orthorhombic Ag2SbBS4 (Pmn21), point defect B(S)× (site 1 of 3), simulation box of 32 atoms by r2SCAN50 (remark: doubtful) → theoretical widest gap near the Fermi level 2.869 eV
monoclinic KZnScCl6 (C2) by hybrid DFT (HSE06) → theoretical band gap 5.31 eV
hexagonal SrMgAl4(10-10) (P6/mmm), thickness t = 12.0 Å by HLE17 → work function 4.78 eV
tetragonal Ba2InGa7 (P-4m2), point defect In(Ga)× (site 2 of 5), 30 atoms per supercell, pure elements as reference by PET-OMat-S (machine-learned potential) → formation energy 0.15 eV
monoclinic Ga4AlAsSb4(010) (Cm), thickness t = 6.4 Å by HISS → theoretical band gap 0.80 eV
tetragonal Sr2ScIr4Ge3 (P-4m2), point defect Sc(Ir)× (site 1 of 3), simulation box of 30 atoms by hybrid DFT (HSE06) → density of states within about 0.4 eV of the Fermi level 0.373 states/eV per atom
monoclinic Sc3AsTe(100) (P21/m), thickness t = 6.4 Å by DFT (r2SCAN) → mean distance to the nearest neighbour 2.755 Å, distance between the film's outermost nuclei 5.151 Å, shortest distance between two atoms 2.680 Å
cubic GdPd4In (F-43m) by DFT (r2SCAN) → volume 18.1 Å³ per atom
MgAu2F8 (C2/m), O substituting for F (site 1 of 3), 1 in 24 by DD-r2SCANH → theoretical widest gap near the Fermi level 6.013 eV, theoretical gap between filled and empty levels 6.013 eV, net spin moment of the cell 1 μB, largest spin moment on one atom 0.866 μB
tetragonal Nb5VW4(101) (P4/mmm), thickness t = 9.4 Å by DFT-PBEsol → theoretical band gap 0.00 eV
cubic AuCuSi (F-43m) by DFT (LDA) (remark: doubtful) → density of states within about 0.4 eV of the Fermi level 0.390 states/eV per atom
orthorhombic Mg3ZnSn2O8 (Imm2), point defect Mg(i)×, simulation box of 28 atoms by DD-r2SCANH+SOC → theoretical widest gap near the Fermi level 2.633 eV, theoretical gap between filled and empty levels 2.633 eV
hexagonal IrZn15 (P-6m2), point defect Ag(Zn) (site 1 of 5), 1 out of 45 by PET-OMAD-S (machine-learned potential) → substitution energy -0.25 eV
orthorhombic Ag2CdGeS4 (Pna21), point defect Ga(Cd), 1 out of 4 by hybrid DFT (HSE06) → theoretical widest gap near the Fermi level 1.507 eV, theoretical gap between filled and empty levels 0.000 eV; vs experimental value: undoped Ag2CdGeS4 (orthorhombic, Pna2_1, Pna21): band gap 2.32 eV
tetragonal Ba2Ag2CoO2Se2 (I4/mmm) by DFT (r2SCAN) (remark: doubtful: it relaxed to a cell whose proportions differ from the given one's by over 8%) → density of states within about 0.2 eV of the Fermi level 0.053 states/eV per atom, spin polarisation near the Fermi level -24.39 %, largest spin moment on one atom 2.536 μB; vs experimental value: ordered moment 3.97 μB (for Co, 5 K, powder neutron diffraction)
fergusonite GdNbO4(110), thickness t = 4.8 Å by hybrid DFT (HSE06) → electron affinity 1.58 eV
tetragonal Sc3Pd2Cu (P4/mmm) by DFT-PBEsol → lowest optical phonon at the zone centre (negative if imaginary) 84.05 cm⁻¹
hexagonal KLiS(11-20) (P63/mmc), thickness t = 6.2 Å by DFT (LDA) (remark: doubtful: it includes the strain energy of another functional's geometry) → surface energy 0.60 J/m²
monoclinic FeAsO4, point defect Ni(Fe), 1 out of 8 by r2SCAN+rVV10 (remark: not the ground state; doubtful: a missing or small moment may come from starting with too little spin, or none) → net spin moment of the cell 36 μB
wurtzite ZnO, point defect Se(O), 1 out of 24 by DFT-PBEsol → substitution energy 2.68 eV
Ti3TaCoAl5 (P4mm) by PET-OMat-S (machine-learned potential) (remark: without LO-TO splitting) → highest zone-center phonon 355 cm⁻¹
BaCaRh2Ge2 (P4mm) by DFT (r2SCAN) → lattice constant a 4.163 Å, lattice constant c 8.515 Å
monoclinic La2TaNbO8 (C2) by hybrid DFT (HSE06) → mean distance from La to its 8 nearest neighbours 2.504 Å
tetragonal CsRbNa2S2 (P4mm) by DFT (r2SCAN) → lattice constant a 4.753 Å, lattice constant c 7.737 Å